First-principles data

## SnSSe (space group P-3m1), -0.8% (0001) biaxial strain
PBE+D3(BJ) results
remark: doubtful
εs: 17.8

## Ba2TiPbO6 (space group P4/mmm)
r²SCAN results
atomic volume: 14.3 Å³/atom

## CoAu2Ag (space group C2/m), [100] axis strained uniaxially by +0.8%
GGA-PBEsol results
atomic volume: 15.5 Å³/atom

## Sr3HfTiO7 (space group I4mm), -2.4% (001) biaxial strain
SevenNet-l3i5+D3(BJ) (machine-learned potential) results
atomic volume: 13.4 Å³/atom

## ScGe2SbSe5 (space group P3m1)
HSE06 results
computed minimum direct band gap: 0.991 eV

## TaTiWC3 (space group Imm2)
GGA-PBE results
ΔHf: -0.53 eV/atom

## zinc-blende CdTe (space group F-43m), +1.5% shear strain between [110] and [001]
GGA-PBEsol results
computed VBM–CBM gap: 0.61 eV
expt.: unstrained CdTe (β, F-43m): band gap = 1.44 eV (300 K)

## Ge5Si3 (space group P3m1)
GGA-PBE results
computed VBM–CBM gap: 0.25 eV

## K4ZnP2 (space group R-3m), -0.5% (0001) biaxial strain
GGA-PBEsol results
ε⊥ (normal to the (0001) plane): 0.177 %

## ordered Ta0.25Nb0.75O2 (space group C2/m), [100] axis strained uniaxially by -1%
GGA-PBE results
lattice parameter a: 9.837 angstrom
b-axis length: 5.840 angstrom
unit-cell edge length c: 4.995 angstrom
volumetric mass density: 6.801 g/cm3
mean NN distance: 2.026 angstrom
shortest bond length from O to its first coordination sphere: 2.015 angstrom

## ordered MnS0.5Te0.5 (space group P-6m2), shear strain of +3.6% between the [11-20] and [0001] directions
r2SCAN+rVV10 results
net magnetic moment μ: 0.00 μ_B/atom

## AlSb (aluminum antimonide), +1.5% (111) biaxial strain
GW (G₀W₀@PBE) results
computed VBM–CBM gap: 1.50 eV
expt.: unstrained AlSb (F-43m): band gap = 1.65 eV (300 K)

## PbGeCSe (space group P3m1)
r2SCAN+rVV10 results
density of states within about 0.2 eV of the Fermi energy: 0.335 states/eV per atom
mean Fermi velocity ⟨vF⟩: 8.267 10⁵ m/s

## Ti2GeO6 (space group C222)
mBJ results
harmonic average of the effective mass of holes over crystal directions: 3.175 m_e

## Ag5CuSn2 (space group Pmm2)
PET-OMAD-S (machine-learned potential) results
remark: without LO-TO splitting
ω_max(Γ): 167 cm^-1

## CTiO4 (space group Cmmm)
GGA-PBEsol results
softest optical mode frequency at q = 0 (negative if unstable): -754.7 cm^-1

## TaTiWMo (space group Pmmn)
TPSS results
density of states within about 0.2 eV of the Fermi energy: 1.008 states/eV per atom

## cubic BaCrO3
SCAN results
remark: not the ground state
atomic volume: 12.1 Å³/atom

## RbOH (rubidium hydroxide) (space group Cmcm), under biaxial strain of +2% in the (001) plane, other dimensions fixed
GGA-PBE results
total energy per atom referenced to zero strain: 0.673 meV per atom
mean in-plane normal stress in the tension-positive convention: 0.497 GPa

## TaMoSe3Te, two-dimensional structure, biaxial in-plane strain ε = +1%
GGA-PBEsol results
remark: doubtful
electron work function: 5.45 eV

## HfVSe2Te2, sheet, +2% uniaxial strain along a shortest lattice vector
PET-OMat-S (machine-learned potential) results
total energy per atom referenced to zero strain: 2.112 meV per atom
uniaxial stress as force per unit width (positive for tension): 0.833 N/m

## Li2Ni2TeO6 (space group C2/m)
PBE+U results
ΔHf: -1.72 eV/atom

## ordered WTiSe0.5S0.5Te3 (space group Pm)
rev-vdW-DF2 results
lattice parameter a: 6.111 angstrom
b-axis length: 3.518 angstrom
unit-cell edge length c: 13.87 angstrom
volumetric mass density: 7.464 g/cm3
mean NN distance: 2.615 angstrom
cell angle beta (conventional cell): 91.82 degrees

## Ca3PSb (space group Pmm2), -0.75% (010) biaxial strain
r2SCAN+D3(BJ) results
total energy per atom referenced to zero strain: 0.827 meV per atom
mean in-plane normal stress in the tension-positive convention: -0.410 GPa

## GaAl2N3 (space group P3m1), +0.5% biaxial strain in the (0001) plane
HSE06@PBE results
computed minimum direct band gap: 4.053 eV
expt.: GaAl2N3 (alloy, P63mc): band gap = 4.87 eV (film, optical transmittance and reflectance)

## B1 titanium carbide, [001] axis strained uniaxially by -1%
MACE-MPA-0 (machine-learned potential) results
atomic volume: 10.1 Å³/atom
expt.: unstrained TiC (Fm-3m): volume = 10.13 Å³/atom (diffraction)

## Fe3Pt2Ni3 (space group P4mm), [110] axis strained uniaxially by -4.5%
GGA-PBEsol results
net magnetic moment μ: 1.33 μ_B/atom

## SbPbPO6 (space group P312)
GGA-PBE results
C13: 52.58 GPa
C33: 126.8 GPa
C44: 38.64 GPa
Poisson's ratio νH in the Hill approximation: 0.298
longitudinal sound velocity vl (polycrystalline): 5.316 km s⁻¹
polycrystalline transverse sound velocity: 2.850 km s⁻¹

## Fe (iron) (space group Im-3m), bcc starting configuration
GGA-PBEsol results
K0: 227 GPa
expt.: bulk modulus = 170 GPa (isothermal)

## ScAl2 (space group Fd-3m), constrained to the ScCo2 lattice
GGA-PBE results
computed VBM–CBM gap: 0.00 eV
expt.: unstrained ScAl2 (C15 (Cu2Mg type), Fd-3m): band gap = 0 eV (a metal, no gap)

## Hf2ZrTi2N5 (space group I4/mmm)
SCAN results
density of states within about 0.2 eV of the Fermi energy: 0.382 states/eV per atom

## monoclinic HfO2 (space group P21/c)
GW (G₀W₀@PBE) results
computed minimum direct band gap: 5.803 eV
expt.: smallest direct gap = 5.61 eV (monoclinic, powder, 300 K, diffuse reflectance)